compound & space group & system & method & remark & result & lab value \\
\hline
LaBi2O4I & P4/mmm & neutral I on the Bi site, 32 atoms/cell & r²SCAN & - & computed widest gap near the Fermi level 2.067 eV; computed gap between filled and empty levels 2.067 eV & - \\
spinel CdIn2O4 & - & Mg on the In site, dopant: Mg, 6.25% & GGA-PBEsol & - & computed widest gap near the Fermi level 1.016 eV; computed gap between filled and empty levels 0.000 eV & - \\
Rb2HfClBr5 & I4mm & Se substituting for Br (5-fold site), 1 in 20 & DD-PBE0 & - & computed widest gap near the Fermi level 3.367 eV; computed gap between filled and empty levels 3.367 eV; net spin moment of the cell 1 μB; largest spin moment on one atom 0.608 μB & - \\
Sr2SnO4 & Cmce & Y on the Sr site, site fraction 1/8 & GGA-PBEsol & - & computed widest gap near the Fermi level 2.493 eV; computed gap between filled and empty levels 0.000 eV & undoped Sr2SnO4 (Cmce): optical gap = 4.6 eV (roughly, at an unstated temperature, by optical absorption) \\
Rb4In2S5 & P-1 & - & HSE & - & computed widest gap near the Fermi level 3.190 eV; computed gap between filled and empty levels 3.190 eV & - \\
CuGaTi2O6 & R3 & Pd on the Cu site, site fraction 1/4 & AM05 & doubtful & computed widest gap near the Fermi level 0.599 eV & - \\
Sb2AsS2 & C2/m & Al on the As site, site fraction 1/6 & HSE06+D3(BJ) & - & computed widest gap near the Fermi level 0.430 eV; computed gap between filled and empty levels 0.430 eV & - \\
BaMgSiS4 & P21/m & - & rVV10 & - & computed widest gap near the Fermi level 2.462 eV; computed gap between filled and empty levels 2.462 eV & - \\
Rb4PbBr6 & R-3c & - & BEEF-vdW & - & computed widest gap near the Fermi level 4.027 eV; computed gap between filled and empty levels 4.027 eV & - \\
beta-ZnMoO4 & - & Se on the O site (3-fold site), site fraction 1/32 & DFT-LDA & - & computed widest gap near the Fermi level 1.014 eV; computed gap between filled and empty levels 1.014 eV & undoped ZnMoO4 (wolframite, P2/c): band gap = 3.22 eV \\
Ga6AlBAs8 & Pm & neutral B-on-As antisite (site 7 of 8), 32-atom cell & HSE & - & computed widest gap near the Fermi level 0.661 eV; computed gap between filled and empty levels 0.000 eV & - \\
ordered Ga0.4Al0.6As0.8Sb0.2 & Imm2 & neutral vacancy on the Al sublattice (site 3 of 3), 30 atoms/cell & HSE & doubtful: the moment doesn't fit the electron count, so bands are partly filled on this k-mesh & computed widest gap near the Fermi level 0.899 eV; computed gap between filled and empty levels 0.000 eV; net spin moment of the cell 2.025 μB; largest spin moment on one atom 0.295 μB & - \\